Calculated properties

## cubic TiNiZnIn (space group F-43m, #216)
r2SCAN meta-GGA results
density of states within about 0.2 eV of the Fermi level: 0.496 states/eV per atom
mean Fermi velocity: 4.106 10⁵ m/s
Drude plasma energy (mean over directions): 4.252 eV
resistivity times mean free path, ρλ (mean over directions): 12.87 10⁻¹⁶ Ω m²

## Hg2Zn3SSe4 (space group R3m), +3.6% biaxial strain in the (11-20) plane
r2SCAN meta-GGA results
lowest optical phonon at the zone centre (negative if imaginary): 20.46 cm⁻¹

## monoclinic LiAg2Ga3O6 (space group C2/m, #12)
optB88-vdW results
remark: doubtful: it includes the strain energy of another functional's geometry
energy of formation: -1.62 eV/atom

## tetragonal Mg6Zn2N (space group P4/mmm, #123)
HSE06 hybrid DFT results
energy of formation: -0.20 eV/atom

## orthorhombic ZrMo3B4 (space group Pmm2, #25)
r2SCAN meta-GGA results
density of states within about 0.2 eV of the Fermi level: 0.354 states/eV per atom

## tetragonal Dy2Pt2BiSb (space group P-4m2, #115)
DFT (PBEsol) results
density: 12.08 g/cm³
mean distance to the nearest neighbour: 2.847 Å
mean distance from Sb to its 4 nearest neighbours: 2.822 Å
mean distance from Bi to its 4 nearest neighbours: 2.895 Å

## orthorhombic Mg4SnS3Se2 (space group Imm2, #44)
DFT-LDA results
calculated smallest direct gap: 1.346 eV

## InNbO4 (space group Cmcm)
r2SCAN meta-GGA results
bulk modulus: 75 GPa
observed: InNbO4 (P2/c): bulk modulus 179 GPa (powder, synchrotron X-ray diffraction under pressure)

## monoclinic Sr2SnI6 (space group C2/m, #12)
DFT-LDA results
volume: 40.3 Å³/atom

## rhombohedral InGa2B2Sb5 (space group R3m, #160)
SCAN+rVV10 results
energy of formation: 0.28 eV/atom

## trigonal SrGaP (space group P3m1, #156)
DFT (PBEsol) results
bulk modulus: 49 GPa

## Sc6N3SO2 (space group C2/m)
DFT-LDA results
density of states within about 0.4 eV of the Fermi level: 0.291 states/eV per atom

## trigonal HfNb3Si2C6 (space group P3m1, #156), on the lattice of HfTi3Si2C6
DFT (PBEsol) results
remark: without LO-TO splitting
top optical phonon: 767 cm-1

## tetragonal AgCd2GaTe4 (space group I-42m, #121), +1% biaxial strain in the (001) plane
DFT (PBEsol) results
volume: 32.1 Å³/atom

## tetragonal ordered Mg0.2Zn0.8Se (space group I-4m2, #119)
PET-MAD-S 1.6 (machine-learned potential) results
lowest optical phonon at the zone centre (negative if imaginary): 49.45 cm⁻¹

## Ca3ZnO4 (space group Cmmm), -1.6% uniaxial strain along [001]
HSE06 hybrid DFT results
calculated band gap: 4.62 eV